DFT results

According to MACE-MPA-0 (machine-learned potential), NbN [Fm-3m] has a volume of 11.0 Å^3/atom. Measurements on NbN (Fm-3m) find a volume of 10.47 Å³/atom (diffraction). At the rigid-ion Morse (force field) level, orthorhombic TiZrSrBaO6 [#47] (-2.4% uniaxial deformation along [010]) shows a volume of 13.3 Å^3/atom. According to PBEsol, MgZnO2 [C2/m] (-1.2% uniaxial strain along [100]) has a volume of 9.5 Å^3/atom. At the PET-OMat-S+D3(BJ) (machine-learned potential) level, MgHgSe2 [Pm] shows a volume of 27.6 Å^3/atom. According to r2SCAN+rVV10, monoclinic Nb3TaP4 [#5] (-1.5% uniaxial deformation along [100]) has a volume of 15.8 Å^3/atom. At the SevenNet-l3i5+D3(BJ) (machine-learned potential) level, trigonal ZrPbBr6 [#149] shows a volume of 34.4 Å^3/atom. At the PBEsol level, cuprite (copper(I) oxide) ((001) plane strained biaxially by -0.75%) shows a volume of 12.6 Å^3/atom. As measured, unstrained Cu2O (Pn-3m) has a volume of 12.96 Å³/atom (diffraction). At the PBE+D3 level, InBP2 [R3m] (at 6 GPa) shows a volume of 17.0 Å^3/atom. At the GFN1-xTB (tight binding) level, SnSi3 [P3m1] shows a volume of 24.1 Å^3/atom. According to RPBE, orthorhombic AgNa3S2 [#72] ((001) plane strained biaxially by +0.5%) has a volume of 25.3 Å^3/atom. Experimentally, unstrained AgNa3S2 (Ibam) has a volume of 23.06 Å³/atom (diffraction). According to PBEsol, tetragonal SnWS4 [#82] has a volume of 27.2 Å^3/atom. At the r2SCAN level, WMoO4 [Cmmm] (+0.75% uniaxial strain along [010]) shows a volume of 11.0 Å^3/atom. At the rev-vdW-DF2 level, In3Ga3S2Se4 [Cm] (-1% uniaxial strain along [100]) shows a volume of 26.3 Å^3/atom. According to MACE-MPA-0 (machine-learned potential), cubic PbTiSr2O6 [#225] has a volume of 13.9 Å^3/atom. According to PBEsol, CsCNS [Pnma] (+0.5% biaxial strain in the (001) plane) has a volume of 25.7 Å^3/atom. In the lab, unstrained CsCNS (Pnma) shows a volume of 26.31 Å³/atom (diffraction). According to PET-MAD-S 1.6 (machine-learned potential), orthorhombic Nb4CP3 [#47] (10 GPa) has a volume of 14.4 Å^3/atom. According to PBE, HfZr [P-6m2] has a volume of 23.0 Å^3/atom. At the PBE level, tetragonal NbZrCN [#99] ((001) plane strained biaxially by +3%) shows a volume of 12.4 Å^3/atom. According to PBE+D3(BJ), orthorhombic W3NbSe8 [#25] (-2% uniaxial deformation along [100]) has a volume of 19.8 Å^3/atom. According to MACE-MPA-0 (machine-learned potential), rhombohedral NbTa6C7 [#166] (6 GPa) has a volume of 11.0 Å^3/atom. At the PBEsol level, rhombohedral ZnAg2Li4Si [#160] shows a volume of 14.4 Å^3/atom. At the PBE level, tetragonal cesium lead triiodide [#127] ((001) plane strained biaxially by +1%) shows a volume of 51.6 Å^3/atom. When unstrained CsPbI3 (Pnma) is measured, the volume is 44.51 Å³/atom (295 K, diffraction). According to PET-MAD-S 1.6 (machine-learned potential), orthorhombic AlIn3Sc2N6 [#47] has a volume of 11.5 Å^3/atom. According to PBEsol, Fe6PdNi [P4/mmm] has a volume of 11.7 Å^3/atom. At the PET-OMat-S (machine-learned potential) level, orthorhombic MoNbSi4 [#65] shows a volume of 14.2 Å^3/atom. At the PBEsol level, rhombohedral Sn2SSe [#166] shows a volume of 25.0 Å^3/atom. At the LDA level, fluorite-type cobalt disilicide [#225] shows a volume of 12.3 Å^3/atom. In experiments on it, the volume is 12.87 Å³/atom (diffraction). At the MACE-MPA-0+D3(BJ) (machine-learned potential) level, 1T-hafnium disulphide [#164] (+2% uniaxial deformation along [1-100]) shows a volume of 21.8 Å^3/atom. At the PET-OMat-S (machine-learned potential) level, monoclinic Ti2SiGe [#10] (-3.6% uniaxial deformation along [100]) shows a volume of 15.1 Å^3/atom. At the PBE level, tetragonal indium monotelluride (-1.5% uniaxial deformation along [110]) shows a volume of 32.9 Å^3/atom. When unstrained InTe (Fm-3m) is measured, the volume is 29.22 Å³/atom (diffraction). At the LDA level, rhombohedral GaAl3O6 [#146] shows a volume of 8.6 Å^3/atom. According to CHGNet 0.3.0+D3(BJ) (machine-learned potential), monoclinic Cd2Ba3As4 [#12] has a volume of 29.1 Å^3/atom. Measurements on it find a volume of 29.56 Å³/atom (296 K, diffraction).